{"formula": "WO3", "sg": "P21/m", "xc": "rev-vdW-DF2", "volume [Å³/atom]": 12.7, "lab value": "WO3 (P21/c): volume 13.22 Å³/atom (diffraction)"}
{"formula": "Co₅W(101̄0)", "sg": "P6̄2m", "case": "7.5 Å thick film", "xc": "HSE", "remark": "doubtful: the cells may be in different spin or electronic states, so their differences needn't come from the stated change", "net magnetic moment [μB/atom]": 1.43}
{"formula": "TiMo3Se2Te6", "sg": "P3m1", "xc": "LDA", "density of states within about 0.4 eV of the Fermi level [states/eV per atom]": 0.303}
{"formula": "Ba3Zn2P4", "sg": "C2/m", "case": "(010) surface, 8.6 Å film", "xc": "r2SCAN+D3(BJ)-ATM", "electron affinity [eV]": 2.39}